Simulation summary

When SrAuSb (P63/mmc) is measured, the volume is 27.40 Å³/atom (diffraction). According to r²SCAN+rVV10, SrAuSb (P-6m2) has an atomic volume of 28.1 Å^3/atom.
When MgSiO3 (enstatite, Pbca) is measured, the band gap is 8.8 eV (300 K, normal-incidence specular reflectance). According to r2SCAN, MgSiO3 (P63/mmc) (no spin) has a calculated min. direct gap of 4.63 eV.
At the r²SCAN+rVV10 level, the (001) surface plane of LiBrF4 (P4/nmm) shows a surface energy σ of 0.07 J/m².
According to an optimally tuned hybrid, CaCO3 (calcium carbonate) (P2_1/c) has a calculated E_gap of 9.31 eV.
According to SCAN, AlSiTe3 (P-31m) has a calculated min. direct gap of 1.57 eV.
At the r²SCAN+rVV10 level, GaNbSbO5 (C2/c) shows a density ρ of 6.05 g/cm³ and an energy above the convex hull of competing phases of 69 meV atom⁻¹.
According to r²SCAN+U, LaMnHfO5 (C2) has an E_f of -3.28 eV atom⁻¹.
At the r2SCAN level, Sr2La2O5 (P2_1/m) shows an E_f of -3.31 eV atom⁻¹.
According to r2SCAN, Be2AlGe2N5 (P2_1) has an E_coh per atom of 5.22 eV atom⁻¹.
According to r²SCAN+rVV10, the (01-15) surface plane of Pd3Sn2Se2 (R-3m) has a surface energy σ of 0.74 J/m².
At the PBEsol level, NaMgTiTaO6 (R3) shows a modulus of rigidity of 78 GPa and a tensile modulus of 200 GPa.
At the r2SCAN level, Fe3Rh4In (P4/mmm) shows an E_f of -0.29 eV atom⁻¹.
According to r2SCAN, the (111) surface plane of MnFe3 (Pm-3m) has a work function Φ of 4.76 eV.
According to r2SCAN, K2Ba2SCl4 (P2_1/m) has a net magnetization of 0.00 μB/atom.
According to r²SCAN+U, Li2Fe3O5 (C2/m) has a current spin polarization P (maximized over direction) of 0.00 %, a largest altermagnetic band splitting of 0.00 eV and a mean altermagnetic spin-splitting energy ⟨ΔE⟩ of 0.000 eV.
At the r2SCAN level, Ba2SrFeN3 (P2_1/m) shows a density ρ of 5.10 g/cm³, an energy above the convex hull of competing phases of 13 meV atom⁻¹ and an E_coh per atom of 4.31 eV atom⁻¹.
According to r2SCAN, Pd3C2 (P-31m) has a density ρ of 8.67 g/cm³, an energy above the convex hull of competing phases of 68 meV atom⁻¹, an E_coh per atom of 5.44 eV atom⁻¹ and a DOS at EF of 0.81 per eV per atom.
At the r2SCAN level, Ca2Y2O5 (Pbam) shows an E_f of -3.51 eV atom⁻¹.
At the r2SCAN level, Cd3Be2O5 (I4/mmm) shows a calculated E_gap of 0.00 eV.
At the r²SCAN+rVV10 level, Ir3Pt2P2 (R-3m) shows an E_f of -0.37 eV atom⁻¹.
According to r²SCAN+U+rVV10, Nb2VO7 (Cc) has a calculated E_gap of 1.24 eV.
According to classical Monte Carlo in a field (on HSE06's couplings and r²SCAN+U's moments), NiMnTi2O6 (R3) has a maximum volumetric magnetic entropy change for a field change of 5 T of 41 mJ/(cm³ K) and a peak specific magnetic entropy change (ΔB = 5 T) of 8.4 J/(kg K).
According to r²SCAN+U, RbFe3V2O10 (R3) has a density ρ of 3.49 g/cm³ and an energy above the convex hull of competing phases of 76 meV atom⁻¹.
According to r2SCAN, La2CuSiN4 (P2_1/m) has a largest atom-resolved magnetic moment of 0.30 μB, a saturation magnetization of 0.09 T, a modulus of the electron spin polarization P(EF) of 99 % and an energy change from FM to the most stable non-FM ordering of 13 meV per magnetic atom.
According to HSE06, Li4Cd2InVS8 (P2) has a calculated min. direct gap of 2.16 eV.
According to r2SCAN, MgInO2 (Cmmm) has a net magnetization of 0.00 μB/atom.
According to r²SCAN+rVV10, Na4MgWO6 (Fdd2) has a modulus of rigidity of 70 GPa and a tensile modulus of 169 GPa.
According to r²SCAN+DMFT at 600 K with a fixed double counting, paramagnetic, Pd8Sb (I4/mmm) has an Eg (DMFT, paramagnetic) of 0.0 eV, a DMFT mass enhancement of 1.10, a maximum instantaneous local moment along a single axis (DMFT) of 0.64 μB and a largest dynamically screened local magnetic moment along a single axis in the paramagnetic phase (DMFT) of 0.00 μB.
At the r²SCAN+U level, Ni2ScNbO6 (P-1) shows a calculated E_gap of 2.47 eV.
When BiFeO3 (R3c) is measured, the ordered moment is 3.8 μB (for Fe, approximate). When BiFeO3 (R3c) is measured, the saturation magnetisation is 0.0146 T (nanostructure, 300 K, weak ferromagnetism, nanocrystalline film, from hysteresis loop). According to r²SCAN+U, rhombohedral BiFeO3 (R3c) has a largest atom-resolved magnetic moment of 3.90 μB, a saturation magnetization of 0.00 T and an energy change from FM to the most stable non-FM ordering of -210 meV per magnetic atom.
According to r2SCAN, Th2TaIr5O2 (I4/mmm) has a density ρ of 15.83 g/cm³, an energy above the convex hull of competing phases of 229 meV atom⁻¹, an E_coh per atom of 7.70 eV atom⁻¹ and a DOS at EF of 0.38 per eV per atom.
At the r2SCAN level, Sr2NiPd6 (R-3m) shows an E_f of -0.38 eV atom⁻¹.